DFT results

Crystal  Space group  System  measured  Functional  V/N [Å³/atom]
Sn2Ta2O7  C2/m  +1% isotropic strain within the (001) plane  unstrained Sn2Ta2O7 (Fd-3m): volume 13.08 Å³/atom (diffraction)  PET-OMat-S (machine-learned potential)  14.5
Ag12Bi3Sn  P4/mmm  -  -  PBEsol  19.3
Ag2In2Te3S  C2  -  -  PBEsol  30.4
Cl (chlorine)  Cmce  under 3 GPa  Cl (Cmce) at ambient pressure: volume 28.35 Å³/atom (100 K, diffraction)  r²SCAN+D3(BJ)  22.1
C12H10Cl2HgN2O4  P-1  under 1 GPa  C12H10Cl2HgN2O4 (P-1) at ambient pressure: volume 11.63 Å³/atom (298 K, diffraction)  HSE06+D3  10.6
Pt4NiCu3  P4/mmm  +1.5% strain applied along the [100] axis  -  PET-OMat-S (machine-learned potential)  13.7
Zr6AlSnC2  Fm-3m  -  -  MACE-MPA-0 (machine-learned potential)  18.7
Ta6V2Au  Immm  -  -  PET-OMAD-S (machine-learned potential)  16.6